Computed values

| compound | space group | case | measured | theory | remark | E_form [eV per atom] |
|---|---|---|---|---|---|---|
| trigonal Mg6S4SeTe | P3m1 | - | - | SevenNet-0 (machine-learned potential) | - | -1.27 |
| high quartz (SiO2) | - | - | SiO2 (phase not stated): formation enthalpy = -911 kJ/mol (298 K, crystalline) | SevenNet-0 (machine-learned potential) | - | -2.83 |
| Sb2BiClI2 | Pmc21 | - | - | r2SCAN+D3(BJ)-ATM | doubtful: it includes the strain energy of another functional's geometry | -0.36 |
| tetragonal B7N6As | I-4m2 | - | - | DFT-PBEsol | - | -0.89 |
| monoclinic ordered Ta0.25Nb0.75P | Cc | ordering with Cc symmetry, 38% of pairs unlike | - | PET-OMat-S (machine-learned potential) | - | -0.97 |
| cubic Ag3Sn | Fm-3m | - | Ag3Sn (Pmmn): formation enthalpy = -18.76 kJ/mol (298.15 K, solid-state EMF at 327-427 K) | DFT-PBEsol | - | 0.00 |
| hexagonal Ga3Ge | P6_3/mmc | - | - | DFT-r2SCAN | - | 0.24 |
| petedunnite (CaZnSi2O6) | C2/c | - | - | PBE+D3(BJ) | - | -2.75 |
| Ga4AlNSb4 | Cm | - | - | DFT (LDA) | - | -0.11 |
| hexagonal ordered Ta0.4Nb0.6N | P-6m2 | - | - | PET-MAD-S 1.6 (machine-learned potential) | - | -1.37 |
| stannite Cu2HgSnSe4 | I-42m | - | - | DFT-PBEsol | - | -0.27 |
| cubic Cs2InCoF6 | Fm-3m | - | - | DFT-PBEsol | - | -2.25 |
| orthorhombic YReRu2Si2 | Cmmm | - | - | SCAN | doubtful: it includes the strain energy of another functional's geometry | -0.57 |
| MgEuGa | Pnma | - | - | PBE+U | - | -0.34 |
| rhombohedral ScFeO3 | R3m | - | - | revTPSS | doubtful: it includes the strain energy of another functional's geometry | -1.98 |
| monoclinic Ti2GeO6 | C2 | - | - | MACE-MPA-0+D3(BJ) (machine-learned potential) | - | -2.68 |
| ScZrCoGe4 | Cmcm | - | - | DFT-PBE | - | -0.57 |
| HfCoPt6 | P4/mmm | - | - | SevenNet-l3i5 (machine-learned potential) | - | -0.59 |
| AlN | Fm-3m | - | AlN (P63mc): formation enthalpy = -80 kcal/mol (291 K) | PET-MAD-S 1.6 (machine-learned potential) | - | -1.49 |
| trigonal SnReS2Se2 | P3m1 | - | - | MACE-MPA-0 (machine-learned potential) | doubtful: it includes the strain energy of another functional's geometry | -0.14 |
| monoclinic GePb2O6 | C2 | - | - | DFT-PBEsol | - | -1.12 |
| FePtNi6 | P4/mmm | - | - | DFT-r2SCAN | doubtful: it includes the strain energy of another functional's geometry | -0.09 |
| hexagonal Ta6ZrSiC4 | P-6m2 | - | - | MACE-MPA-0 (machine-learned potential) | - | -0.52 |
| rhombohedral CuZnTi2O6 | R3 | - | - | DFT-PBE | - | -2.15 |